{"formula": "Ba4SeS3", "sg": "Pm-3m", "xc": "PET-OMat-S (machine-learned potential)", "formation energy per atom [eV atom⁻¹]": -2.07}
{"formula": "tetragonal molybdenum monoboride", "xc": "DFT (r2SCAN)", "remark": "doubtful: it includes the strain energy of another functional's geometry", "formation energy per atom [eV atom⁻¹]": -0.52, "observed": "formation enthalpy = -103.9 kJ/mol, or -0.5384 eV/atom (powder, 298 K)"}
{"formula": "Sn3Se5S", "sg": "R3", "xc": "PET-OMat-S (machine-learned potential)", "remark": "doubtful: it includes the strain energy of another functional's geometry", "formation energy per atom [eV atom⁻¹]": -0.33}
{"formula": "TiNbSiGe", "sg": "Cm", "xc": "DFT (r2SCAN)", "formation energy per atom [eV atom⁻¹]": -0.42}